Calculated properties

With r2SCAN, we obtain for ScZrN (No. 187) (-1.5% biaxial strain in the (11-20) plane) a lattice constant a of 3.159 Å, a lattice constant c of 10.68 Å, a density of 5.346 g/cm³, a mean distance to the nearest neighbour of 2.344 Å, a shortest distance from N to its first shell of neighbours of 2.153 Å and a longest distance from N to its first shell of neighbours of 2.321 Å.
With r2SCAN, we obtain for orthorhombic osmium diboride (-1% biaxial strain in the (001) plane) a lattice constant a of 2.846 Å, a lattice constant b of 4.637 Å, a lattice constant c of 4.093 Å, a density of 13.03 g/cm³, a mean distance to the nearest neighbour of 1.917 Å and a shortest distance from Os to its first shell of neighbours of 2.169 Å. In the lab, OsB2 (Pmmn) shows a = 2.872, b = 4.684, c = 4.096 Å (diffraction, on the paper's own axes). In the lab, unstrained OsB2 (orthorhombic, Pmmn) shows a density of 12.83 g/cm³ (theoretical density from lattice).
Calculations on chalcopyrite zinc silicon phosphide (-2% uniaxial strain along [110]) with r2SCAN yield a lattice constant a of 5.324 Å, a lattice constant c of 10.56 Å, a density of 3.449 g/cm³, a mean distance to the nearest neighbour of 2.270 Å, a shortest distance from P to its first shell of neighbours of 2.246 Å and a longest distance from P to its first shell of neighbours of 2.357 Å. Measurements on unstrained ZnSiP2 (I-42d) find a = 5.4, c = 10.44 Å and a density of 3.39 g/cm³ (X-ray).
Calculations on ordered Ga0.2Al0.8N (No. 82) (at 2.5 GPa) with r2SCAN yield a lattice constant a of 6.920 Å, a lattice constant c of 4.378 Å, a density of 3.924 g/cm³, a mean distance to the nearest neighbour of 1.888 Å, a shortest distance from N to its first shell of neighbours of 1.880 Å and a longest distance from N to its first shell of neighbours of 1.949 Å.
Calculations on Na2Te (Fm-3m) with PBEsol yield a lattice constant a of 7.254 Å, a density of 3.021 g/cm³, a mean distance to the nearest neighbour of 3.141 Å and a mean distance from Na to its 4 nearest neighbours of 3.141 Å. In the lab, it shows a = 7.32 Å (CaF2 type) and a density of 2.9 g/cm³.
Calculations on tetragonal cuprous mercuric iodide (-1.5% uniaxial strain along [001]) with HSE06 yield a lattice constant a of 6.206 Å, a lattice constant c of 12.43 Å, a density of 5.796 g/cm³, a mean distance to the nearest neighbour of 2.671 Å, a shortest distance from I to its first shell of neighbours of 2.644 Å and a longest distance from I to its first shell of neighbours of 2.829 Å. Experiment gives unstrained Cu2HgI4 (I-42m) a = 6.07, c = 12.15 Å (powder). Experiment gives unstrained Cu2HgI4 (tetragonal (red), I-42m) a density of 6.116 g/cm³.
Calculations on K2Li2PtO4 (No. 12) (+0.5% uniaxial strain along [001]) with HSE06 yield a lattice constant a of 11.79 Å, a lattice constant b of 3.232 Å, a lattice constant c of 6.038 Å, a density of 5.368 g/cm³, a mean distance to the nearest neighbour of 2.068 Å and a shortest distance from O to its first shell of neighbours of 1.834 Å.
With r2SCAN, we obtain for AlBN2 (No. 31) (+3% biaxial strain in the (100) plane) a lattice constant a of 2.794 Å, a lattice constant b of 5.167 Å, a lattice constant c of 4.653 Å, a density of 3.253 g/cm³, a mean distance to the nearest neighbour of 1.676 Å and a shortest distance from N to its first shell of neighbours of 1.580 Å.
With HSE06+D3, we obtain for Pb2CdI6 (No. 162) a lattice constant a of 7.827 Å, a lattice constant c of 7.145 Å, a density of 5.643 g/cm³ and a mean distance to the nearest neighbour of 3.071 Å.
Calculations on PtNiAl2 (Fm-3m) with r2SCAN yield a lattice constant a of 5.946 Å, a density of 9.723 g/cm³ and a mean distance to the nearest neighbour of 2.575 Å.
With r2SCAN, we obtain for CoGaGe (No. 216) a lattice constant a of 5.586 Å, a density of 7.672 g/cm³ and a mean distance to the nearest neighbour of 2.419 Å.
With r2SCAN, we obtain for zinc-blende cadmium selenide (+3% uniaxial strain along [111]) a lattice constant a of 6.163 Å, a density of 5.435 g/cm³, a mean distance to the nearest neighbour of 2.665 Å, a shortest distance from Cd to its first shell of neighbours of 2.665 Å, a longest distance from Cd to its first shell of neighbours of 2.682 Å and a mean transverse strain of -0.911 %. Measurements on unstrained CdSe (cubic, F-43m) find a = 6.05 Å (300 K). Measurements on unstrained CdSe (zincblende, F-43m) find a density of 5.74 g/cm³ (300 K).
Calculations on CuAg2Sn (No. 12) with PBEsol yield a lattice constant a of 5.666 Å, a lattice constant b of 5.674 Å, a lattice constant c of 4.183 Å, a density of 9.830 g/cm³, a mean distance to the nearest neighbour of 2.833 Å and a mean distance from Cu to its 12 nearest neighbours of 2.876 Å.
Calculations on rutile iridium dioxide with r2SCAN yield a lattice constant a of 4.487 Å, a lattice constant c of 3.162 Å, a density of 11.70 g/cm³ and a mean distance to the nearest neighbour of 1.959 Å. When it is measured, a = 4.49, c = 3.14 Å (rutile) and the density is 11.7 g/cm³ (tetragonal, 298 K).
With r2SCAN, we obtain for NiAs-type barium monoxide (+2.4% uniaxial strain along [1-100]) a lattice constant a of 3.844 Å, a lattice constant c of 6.601 Å, a density of 6.141 g/cm³, a mean distance to the nearest neighbour of 2.731 Å, a shortest distance from Ba to its first shell of neighbours of 2.731 Å and a longest distance from Ba to its first shell of neighbours of 2.787 Å. Measurements on unstrained BaO (cubic, Fm-3m) find a density of 5.992 g/cm³ (single crystal, 298 K).
Calculations on Na2CdBr4 (No. 65) with r2SCAN yield a lattice constant a of 8.453 Å, a lattice constant b of 11.84 Å, a lattice constant c of 4.103 Å, a density of 3.866 g/cm³ and a mean distance to the nearest neighbour of 2.843 Å.